DFT results

We ran PBEsol0+SOC on In₄GaN₅ (I4̄) and found that its calculated lowest direct band-gap energy E_dir is 1.587 eV. As measured, Ga0.2In0.8N (alloy, P63mc) has a band gap of 0.98 eV (film, 10 K, photoluminescence).
We ran GGA-PBEsol on AgGaGeSe₄ (I4̄) and found that its mean atomic volume is 24 Å^3/atom.